{"compound": "AuCa4", "space_group": "Pm-3m, #221", "method": "PBEsol", "atomic volume [A^3/atom]": 37.4}
{"compound": "PtNi", "space_group": "P4/mmm, #123", "system": "in the unit cell of RuPt", "measured": "unstrained PtNi (disordered, Fm-3m): saturation moment per atom = 0.25 μB (disordered, vibrating sample magnetometer)", "method": "rSCAN", "net magnetic moment μ [μ_B/atom]": 0.66}
{"compound": "Ti5Rh", "space_group": "P4/mmm", "method": "BEEF-vdW", "average DOS within approximately ±0.2 eV of the Fermi level [states/eV per atom]": 1.328}
{"compound": "aluminium nitride", "space_group": "F-43m, #216", "system": "+0.75% strain applied along the [111] axis", "method": "SOGGA", "E(ε) − E(0) [meV atom⁻¹]": 0.723, "uniaxial stress (tension positive) [GPa]": 3.090}
{"compound": "brookite (titanium(IV) oxide)", "method": "CHGNet 0.3.0 (machine-learned potential)", "lowest Γ-point phonon frequency excluding acoustic modes (imaginary reported as negative) [1/cm]": 83.30}
{"compound": "La6As2SbBiP2", "space_group": "C2/m, #12", "method": "HSE06", "average DOS within approximately ±0.4 eV of the Fermi level [states/eV per atom]": 0.082, "mixing energy relative to La6As2SbBi3 and La6As2SbP3 in the C2/m structure [meV atom⁻¹]": 37.08}
{"compound": "NiPS", "space_group": "P3m1", "measured": "NiPS (P213): volume = 14.16 Å³/atom (diffraction)", "method": "rVV10", "atomic volume [A^3/atom]": 15.7}
{"compound": "Cr6O", "space_group": "P-31m", "method": "PET-OMAD-S (machine-learned potential)", "lowest Γ-point phonon frequency excluding acoustic modes (imaginary reported as negative) [1/cm]": 70.17}